Formula	Symmetry	Case	Method	Remark	Result	lab value
vacancy-ordered double perovskite Cs2GeCl6	-	-	DFT (PBE)	-	static permittivity 6.2	-
MnFe3Co2Ni2	Fmmm, No. 69	-	PET-OMat-S (machine-learned potential)	without LO-TO splitting	top optical phonon 297 cm⁻¹	-
Au5Sb	R32, No. 155	-0.8% isotropic strain within the (0001) plane	WC	-	density of states within about 0.2 eV of the Fermi level 0.319 states/eV per atom	-
Sc3Ga3WO12	R3, No. 146	keeping the In3Ga3WO12 lattice	DFT (LDA)	-	hole mass (harmonic mean over directions) 2.696 m_e	-
Sr3PCl3	Pm-3m, No. 221	-	DFT (PBE)	-	hole mass (harmonic mean over directions) 0.416 m_e	-
SnCdS2	P4/mmm, No. 123	-	DFT (r2SCAN)	-	volume 22.2 Å³ per atom	-
GeO2	C222_1, No. 20	-	DFT (PBE)	-	density 3.411 g/cm³; mean distance to the nearest neighbour 1.753 Å; lattice constant a 5.105 Å; lattice constant b 9.147 Å; lattice constant c 8.726 Å; mean distance from the Ge site to its 4 nearest neighbours 1.760 Å	GeO2 (phase not stated): density 4.228 g/cm³ (298 K)
CsYO2	P6_3/mmc, No. 194	at 4.5 GPa	SevenNet-l3i5 (machine-learned potential)	-	volume 18.0 Å³ per atom	-
Cu2CoF4	P4_122, No. 91	-	PBE+U	-	volume 14.1 Å³ per atom	-
tetragonal SrTiO3	-	[001] axis strained by +3%, remaining dimensions unchanged	rigid-ion Morse (force field)	doubtful	energy relative to the unstrained cell 7.763 meV/atom; uniaxial stress, positive in tension 6.543 GPa	-
Cs4HFBr2	Cmmm, No. 65	-	DFT (PBE)	doubtful	hole mass (harmonic mean over directions) 6.626 m_e	-
CaYAsS	P4/mmm, No. 123	-	rev-vdW-DF2	-	volume 23.8 Å³ per atom	-
Ag3Sb	Pmm2	-	PET-OMat-S (machine-learned potential)	-	bulk modulus 68 GPa	-
CdI2-type HfSe2	-	biaxially strained by +3% in the (0001) plane, cell otherwise fixed	rev-vdW-DF2	-	hole mass (harmonic mean over directions) 0.545 m_e; energy relative to the unstrained cell 19.45 meV/atom; mean in-plane stress, positive in tension 3.852 GPa	-
MnCl2	C2/m	+4.5% shear strain between [010] and [100]	DFT (LDA)	doubtful	mean electron mass 1.84 electron masses	-
BN	P-6m2, No. 187	-	DFT (LDA)	-	bulk modulus 146 GPa	BN (c-BN, F-43m): bulk modulus 377 GPa
YZrFe4	F-43m	-	DFT (PBE)	-	density of states within about 0.2 eV of the Fermi level 0.728 states/eV per atom; spin polarisation near the Fermi level 14.66 %; largest spin moment on one atom 1.833 μB	-
epsilon-TaN	P-62m, No. 189	biaxially strained by +3% in the (0001) plane, cell otherwise fixed	AM05	-	density of states within about 0.2 eV of the Fermi level 0.105 states/eV per atom; energy relative to the unstrained cell 47.17 meV/atom; mean in-plane stress, positive in tension 20.93 GPa	-
LiAgO	F-43m, No. 216	-	DFT (PBEsol)	without LO-TO splitting	top optical phonon 261 cm⁻¹	-
InAl2N3	Cm, No. 8	-	PET-MAD-S 1.6 (machine-learned potential)	-	volume 12.0 Å³ per atom	-
Sr3ZrTi2O9	P-3m1, No. 164	-	MACE-MPA-0 (machine-learned potential)	-	volume 13.1 Å³ per atom	-
zinc-blende GaSb	F-43m	+2% uniaxial strain along [110]	B3LYP	-	calculated band gap 0.59 eV	unstrained GaSb (F-43m): band gap 0.67 eV
Bi2O2Se	I4/mmm, No. 139	[001] axis strained by +4.5%, remaining dimensions unchanged	HSE06@PBE	-	calculated band gap 1.20 eV	-
Zr2HfS6	I4/mmm, No. 139	at 6 GPa	DFT (PBEsol)	-	calculated band gap 0.00 eV	-